{"formula": "GaAlO3", "sg": "R32", "xc": "LDA", "ΔH_f [eV/atom]": -2.75}
{"formula": "hexagonal WSi2", "sg": "P6222", "xc": "optB88-vdW", "remark": "doubtful: the gap is so narrow that the bands may be crossed or inverted", "calculated direct band gap [eV]": 0.584}
{"formula": "Ta₂O₅ (tantalum pentoxide)", "sg": "Cmmm, No. 65", "case": "ε_biax = -1.2% in the (001) plane", "xc": "PBEsol", "E(ε) − E(0) [meV atom⁻¹]": 8.147, "mean in-plane stress (negative in compression) [GPa]": -7.694}
{"formula": "Ir₄GaLiO₈", "sg": "F4̄3m, No. 216", "case": "lattice parameters set to LiInIr₄O₈ values", "xc": "PBE", "remark": "doubtful", "density of states N(E) averaged over approximately E_F ± 0.4 eV [states/eV per atom]": 0.381}
{"formula": "Sc2O3", "sg": "R3m", "case": "-0.5% uniaxial strain along [1-100]", "xc": "PBEsol", "length of lattice vector a [Å]": 3.376, "c [Å]": 18.25, "D_calc [g/cm^3]": 3.799, "average nearest-neighbour interatomic distance [Å]": 2.039, "minimum first-shell distance around Sc [Å]": 1.963, "largest Sc–ligand distance in the first coordination shell [Å]": 2.243, "lab value": "unstrained Sc2O3 (body-centred cubic, Ia-3): density = 3.864 g/cm³"}
{"formula": "Hf₂Nb₃C₂N₃", "sg": "Imm2, No. 44", "xc": "MACE-MPA-0 (machine-learned potential)", "bulk modulus B_0 [GPa]": 290}
{"formula": "NbTaLi₂O₆", "sg": "C2, No. 5", "xc": "PBE", "calculated energy gap [eV]": 3.81}
{"formula": "Zn₃V", "sg": "Pm3̄m, No. 221", "xc": "r2SCAN", "average volume per atom [Å³ per atom]": 13.6, "lab value": "volume = 14.24 Å³/atom (diffraction)"}
{"formula": "Al₂GaInN₄", "sg": "P3m1, No. 156", "xc": "r2SCAN", "lowest zone-center optical phonon frequency (negative if imaginary) [cm⁻¹]": 86.98}
{"formula": "Sn₂Ge₂SeTe₃", "sg": "Cm, No. 8", "case": "-1.5% uniaxial strain parallel to [001]", "xc": "PBE", "remark": "doubtful: the gap is so narrow that the bands may be inverted", "directionally averaged hole effective mass (harmonic mean) [m₀]": 0.271}
{"formula": "Ge₂Bi₂SeTe₄", "sg": "Cm, No. 8", "xc": "MACE-MPA-0 (machine-learned potential)", "lowest zone-center optical phonon frequency (negative if imaginary) [cm⁻¹]": -61.45}
{"formula": "GaTlZnO₄", "sg": "R3m, No. 160", "case": "at 4.5 gigapascals", "xc": "PBEsol", "length of lattice vector a [Å]": 3.353, "c [Å]": 25.77, "D_calc [g/cm^3]": 8.012, "average nearest-neighbour interatomic distance [Å]": 1.982, "minimum first-shell distance around Tl [Å]": 2.240, "largest Tl–ligand distance in the first coordination shell [Å]": 2.257}